Compound & Symmetry & System & Method & Remark & Theoretical lowest direct bandgap [eV] & experiment \\
\hline
cubic ordered Si0.625Ge0.375 & P-43m, No. 215 & ε_biax = +2.4% in the (111) plane, all other strains zero & GW (G₀W₀@PBE) & - & 0.844 & - \\
orthorhombic ordered Ba0.5Sr0.5ZrO3 & Amm2, No. 38 & (001) biaxial strain, ε = +1.2% & HSE06@PBE & - & 5.359 & - \\
trigonal YAlN2 (yttrium aluminum nitride) & P3m1, No. 156 & (0001) biaxial strain, ε = -2.4% & GGA-PBEsol & - & 2.514 & - \\
rhombohedral LaBiAl2O6 (lanthanum bismuth aluminum oxide) & R32, No. 155 & - & HSE06@PBE & - & 3.929 & - \\
tetragonal Sn2MgSe3 (tin magnesium selenide) & P4/nmm, No. 129 & - & revTPSS & - & 0.662 & - \\
orthorhombic Ga2S3 (gallium sulfide) & Imm2, No. 44 & under 6 GPa & HSE06@PBE & - & 2.598 & Ga2S3 (monoclinic, Cc) at ambient pressure: band gap 3.05 eV (single crystal, 300 K, thermoreflectance) \\
ZrTiSe4 & P-4m2 & - & r²SCAN & - & 0.348 & - \\
rhombohedral Li4PCl & R-3m, No. 166 & (0001) biaxial strain, ε = -3% & GW (G₀W₀@PBE) & - & 1.839 & - \\
trigonal MgZn2O3 (magnesium zinc oxide) & P3m1, No. 156 & P3m1 atomic arrangement with 17% mixed pairs & HSE06@PBE & - & 2.872 & MgZn2O3 (alloy, P63mc): band gap 3.99 eV (film, optical transmission) \\
trigonal ordered In0.5Sc0.5N & P3m1, No. 156 & under 3 GPa & HSE & - & 2.608 & - \\
defect chalcopyrite Al2HgSe4 & I-4, No. 82 & (110) biaxial strain, ε = +3% & HSE06@PBE & - & 2.169 & - \\
tetragonal In3P2As & I-4m2, No. 119 & - & r²SCAN & - & 0.687 & - \\
monoclinic ordered InGa0.5Al0.5O3 & Cm, No. 8 & - & r²SCAN & - & 2.163 & - \\
monoclinic HfSn3O8 (hafnium tin oxide) & P2/m, No. 10 & - & GGA-PBE & - & 1.454 & - \\
monoclinic CSiO4 & C2, No. 5 & - & revPBE & - & 6.352 & - \\
rhombohedral PbAl2ZrO6 (lead aluminum zirconium oxide) & R32, No. 155 & - & r2SCANh & - & 3.956 & - \\
rhombohedral YbZnS2 (ytterbium zinc sulfide) & R-3m, No. 166 & under 2 GPa & GGA-PBE & 4f levels left out & 2.537 & - \\
trigonal ordered ZnS0.5Se0.5 & P3m1, No. 156 & (0001) biaxial strain, ε = -3.6% & HSE06@PBE & - & 2.547 & - \\
Ge2Bi2Te5 & Cm & +0.75% uniaxial strain along [100] & GGA-PBEsol & doubtful: the gap is so narrow that the bands may be crossed or inverted & 0.329 & - \\
orthorhombic SiO2 & Cmce, No. 64 & +1.5% uniaxial deformation along [010], cell otherwise fixed & HSE06@PBE & - & 7.172 & unstrained SiO2 (P42/mnm): optical gap 8.75 eV (single crystal, 290 K, optical absorption threshold) \\
NaCl-type GaN & - & - & r2SCAN+D3(BJ) & - & 3.351 & GaN (wurtzite, P63mc): band gap 3.42 eV \\
trigonal Sr-Mg-Bi compound SrMg2Bi2 & P-3m1, No. 164 & lattice fixed to that of BaMg2Bi2 & HSE06@PBE & - & 0.774 & - \\
Sn2GeSi & P3m1 & at 4.5 GPa & PBEsol0 & - & 1.042 & - \\
hexagonal GeSb4Te7 & - & (0001) biaxial strain, ε = +2% & r2SCAN+rVV10 & - & 0.194 & - \\